Simulation summary

r2SCAN predicts that AgCuPdSb (F-43m) has a density of states within about 0.2 eV of the Fermi level of 0.265 states/eV per atom and a mean Fermi velocity of 9.136 10⁵ m/s. PBE predicts that Hf5CO4 (R-3m) (on the lattice of Hf5CN4) has a density of states within about 0.2 eV of the Fermi level of 0.400 states/eV per atom. PBEsol predicts that Mg2CrMoO8 (Amm2, no. 38) has a computed smallest direct gap of 2.583 eV. PBE predicts that Ge2Ga2Te5 (Cm, no. 8) has a volume of 28.9 Å³/atom. PBE gives WN (P63mc) a volume of 11.8 Å³/atom. Experiment gives WN (P-6m2) a volume of 10.23 Å³/atom (diffraction). PET-OMat-S (machine-learned potential) predicts that Fe3Co3PtNi5 (Pm, no. 6) (+2.4% uniaxial deformation along [001], cell otherwise fixed) has an energy relative to the unstrained cell of 5.842 meV/atom and a uniaxial stress, positive in tension of 6.599 GPa. MACE-MPA-0+D3(BJ) (machine-learned potential) predicts that Bi2Sb2SeTe5 (R3m) (-2.25% biaxial strain in the (0001) plane, other dimensions held) has an energy relative to the unstrained cell of 9.661 meV/atom and a mean in-plane stress, positive in tension of -2.262 GPa. optB86b-vdW gives Ta2Nb3N5 (P-6m2, no. 187) (remark: doubtful: it includes the strain energy of another functional's geometry) a formation energy of -1.38 eV/atom. PBE+D3(BJ) gives YPbPI2 (P-6m2, no. 187) (pressurized to 4 GPa) a lattice constant a of 4.350 Å, a lattice constant c of 10.86 Å, a density of 5.421 g/cm³, a mean distance to the nearest neighbour of 2.949 Å, a shortest distance from Y to its first shell of neighbours of 2.511 Å and a longest distance from Y to its first shell of neighbours of 2.511 Å. PBE predicts that tantalum pentoxide (Pmm2, no. 25) (biaxial ε∥ = +2%, (001) plane) has an energy relative to the unstrained cell of 11.29 meV/atom and a mean in-plane stress, positive in tension of 7.621 GPa. optB88-vdW predicts that titanium orthosilicate (C2, no. 5) has a mean electron effective mass of 2.48 m_e. PBE+D3(BJ) predicts that CdHgZnTe3 (P3m1, no. 156) has a formation energy of -0.21 eV/atom. PBE gives FeAu2Ni (P4/mmm) (remark: not the ground state) a density of 14.19 g/cm³, a mean distance to the nearest neighbour of 2.721 Å, a lattice constant a of 4.042 Å, a lattice constant c of 3.644 Å and a mean distance from the Au site to its 12 nearest neighbours of 2.767 Å. LDA predicts that Ge2C3 (R3m, no. 160) (pressurized to 4 GPa) has a volume of 10.3 Å³/atom. PBE predicts that Li4NbO4 (I4/m, no. 87) has a computed band gap of 0.00 eV. SevenNet-l3i5 (machine-learned potential) gives Mg10ZnAs (Amm2, no. 38) (remark: doubtful: it relaxed to a cell whose proportions differ from the given one's by over 8%) a lowest optical phonon at the zone centre (negative if imaginary) of 40.26 cm⁻¹. rigid-ion Morse (force field) gives alpha-lithium aluminate (biaxial ε∥ = +1%, (0001) plane) a lowest optical phonon at the zone centre (negative if imaginary) of 289.1 cm⁻¹. optB88-vdW predicts that InGaS2 (P-6m2, no. 187) has a volume of 24.7 Å³/atom. PBEsol predicts that Cs2DyCuCl6 (Fm-3m, no. 225) has a volume of 27.0 Å³/atom. rSCAN gives potassium strontium vanadate (Pnma, no. 62) a hole mass (harmonic mean over directions) of 2.300 m_e. PBE+D3(BJ) gives ZnPb3O4 (P4mm, no. 99) (uniaxial strain ε = +0.5% along [100]) a lattice constant c of 9.096 Å, a density of 8.488 g/cm³, a mean distance to the nearest neighbour of 2.224 Å, a shortest distance from O to its first shell of neighbours of 2.034 Å, a longest distance from O to its first shell of neighbours of 2.357 Å and a mean transverse strain of -0.256 %. Tersoff (force field) gives 4H-silicon carbide (biaxial ε∥ = -3.6%, (0001) plane) an energy relative to the unstrained cell of 53.46 meV/atom and a mean in-plane stress, positive in tension of -24.39 GPa. PET-MAD-S 1.6 (machine-learned potential) gives AuAg2CuIn (R3m, no. 160) a shear modulus (Hill average) of 16.44 GPa, a Young's modulus (Hill average) of 46.47 GPa, an elastic constant C11 of 96.38 GPa, an elastic constant C12 of 80.10 GPa, an elastic constant C13 of 79.79 GPa and an elastic constant C33 of 148.2 GPa. PBE+D3(BJ) predicts that WReS3Se (P3m1, no. 156) has an elastic constant C13 of 15.57 GPa, an elastic constant C33 of 68.46 GPa, an elastic constant C44 of 23.08 GPa, a largest spin moment on one atom of 0.321 μB and a Poisson's ratio (Hill average) of 0.251. PET-OMAD-S (machine-learned potential) predicts that B5P3As2 (R3m) (+3% uniaxial strain along [0001], other dimensions held) has an energy relative to the unstrained cell of 11.51 meV/atom and a uniaxial stress, positive in tension of 9.586 GPa. r2SCAN predicts that MoC (P63/mmc) (on the lattice of MoN) has a density of states within about 0.4 eV of the Fermi level of 0.336 states/eV per atom. LDA (VWN) predicts that lanthanum aluminate (I4/mcm, no. 140) has a computed smallest direct gap of 3.577 eV. When LaAlO3 (perovskite, R-3c) is measured, the band gap is 5.6 eV. LDA predicts that an atomically thin sheet of In6Te3SeS2 has a computed smallest direct gap of 1.306 eV. PBEsol predicts that rock-salt sodium bromide (Fm-3m, no. 225) has a hole mass (harmonic mean over directions) of 0.957 m_e, a shear modulus (Hill average) of 12.20 GPa, a Young's modulus (Hill average) of 30.82 GPa, an elastic constant C11 of 45.75 GPa and an elastic constant C12 of 9.66 GPa. As measured, it has a shear modulus of 11.4 GPa, a Young's modulus of 29.26 GPa (NaCl structure, polycrystal, 298 K, Voigt-Reuss-Hill average of single-crystal constants, from single-crystal elastic constants), a C11 of 39.7 GPa (300 K) and a C12 of 10.01 GPa (cubic, single crystal, 300 K). optB88-vdW gives PbSnTe2 (Pmma) (-1% biaxial strain in the (001) plane) an energy relative to the unstrained cell of 1.144 meV/atom and a mean in-plane stress, positive in tension of -0.564 GPa. vdW-DF-C09 predicts that GeZnSn2O6 (R3) (remark: doubtful: it includes the strain energy of another functional's geometry) has a formation energy of -1.47 eV/atom. PBE gives RuVO3 (R3c, no. 161) (remark: not the ground state) a volume of 10.1 Å³/atom.